Simulation summary

[DFT (r2SCAN)] Sr2PtZn7 intermetallic (P-4m2): ε′(633 nm) = -15, imaginary permittivity ε″ at 633 nm = 11
[hybrid DFT (HSE06)] C16H10N4O8Zn2 (P21/c): theoretical band-gap energy = 3.19 eV
[DFT (r2SCAN)] Ca2Y2In3 intermetallic (R-3m): spectral position of the reflectivity minimum = 460 nm, reflectivity at the dip wavelength = 47 %
[DFT (r2SCAN)] ordered Ga0.4Al0.6 (R-3m): number of 4s electrons per gallium atom in filled states = 1.2, occupied Ga 4s band centre relative to EF = -5.56 eV, number of 4p electrons per gallium atom in filled states = 2.0, occupied Ga 4p band centre relative to EF = -4.59 eV, number of 3p electrons per aluminum atom in filled states = 2.0, occupied Al 3p band centre relative to EF = -4.69 eV
[DFT (r2SCAN)] Hf4SnC2Sb (P-6m2): occupied C 2p band centre relative to EF = -3.91 eV, number of 5s electrons per antimony atom in filled states = 1.5, occupied Sb 5s band centre relative to EF = -10.21 eV, number of 5p electrons per antimony atom in filled states = 3.5, occupied Sb 5p band centre relative to EF = -3.78 eV
[DFT (r2SCAN)] Zr2Rh intermetallic (Cmcm): electric field gradient (EFG) Vzz at rhodium nuclei = 3.74 ×10²¹ V/m², EFG asymmetry (Rh) = 0.99
[DFT (r2SCAN)] Rh2SnSi (Pmmn): elastic stiffness C11 = 234 GPa, elastic stiffness C12 = 124 GPa, elastic stiffness C13 = 149 GPa, elastic stiffness C22 = 336 GPa, elastic stiffness C23 = 86.9 GPa, elastic stiffness C33 = 229 GPa
[r2SCAN+rVV10 shifted to the HSE06 gap] NaSbTeSe (R3m): theoretical absorption onset relative to the band gap = 0.39 eV, photon energy at which the direct absorption coefficient reaches 10 μm⁻¹ = 1.81 eV, direct-transition absorption coefficient α(589 nm) = 20 per μm, limiting efficiency of a 0.5-micrometre-thick solar cell based on the direct absorption spectrum = 21.3 %
[DFT (r2SCAN)] Pb2MgNpO8 (lead magnesium neptunium oxide) (Cmmm): ΔHf = -1.97 eV per atom
[DFT (r2SCAN)] Zr2NiSb2 (zirconium nickel antimonide) (P63/mmc): mean Zr Bader volume = 15.7 Å³, mean Ni Bader volume = 14.9 Å³, mean Sb Bader volume = 28.7 Å³
[r2SCAN + SOC] spinel MgAl2S4: r2SCAN-calculated gap including spin-orbit effects = 2.99 eV [experimental value: MgAl2S4 (Pnma): optical gap 4.33 eV (at 13 K, by optical absorption, on a single crystal)]
[DFT (r2SCAN)] Ti3Nb3GeSi2 (P-62m): Ti-3d N(EF) per eV per Ti atom = 1.06, Nb-4d N(EF) per eV per Nb atom = 0.58, Ge-4s N(EF) per eV per Ge atom = 0.014, Ge-4p N(EF) per eV per Ge atom = 0.11, Si-3p N(EF) per eV per Si atom = 0.072
[hybrid DFT (HSE06)] K2NaInCl6 (potassium sodium indium chloride) (P21/c): theoretical lowest direct bandgap = 5.15 eV, theoretical SOC-corrected band gap = 5.09 eV
[DFT (r2SCAN)] Sr3MoN4 (strontium molybdenum nitride) (Pbca): K0 = 68 GPa
[r2SCAN+rVV10] CaAu2SnS4 (calcium gold tin sulfide) (I222): average net Bader charge per Ca atom = 1.56 e, average net Bader charge per Au atom = 0.08 e, average net Bader charge per Sn atom = 1.54 e, average net Bader charge per S atom = -0.82 e
[r2SCAN+rVV10] BaCaAs (I4/mmm): reflectivity (450 nm) = 36 %, reflectivity (550 nm) = 31 %, reflectivity (633 nm) = 27 %, reflectivity (650 nm) = 28 %